{"compound": "FeB-type MnB", "space_group": "Pnma", "system": "+2% biaxial strain parallel to (100)", "lab value": "unstrained MnB (Pnma): volume = 8.58 Å³/atom (diffraction)", "method": "HSE06", "remark": "doubtful: it relaxed to a cell whose proportions differ from the given one's by over 8%", "atomic volume [Å^3/atom]": 9.6}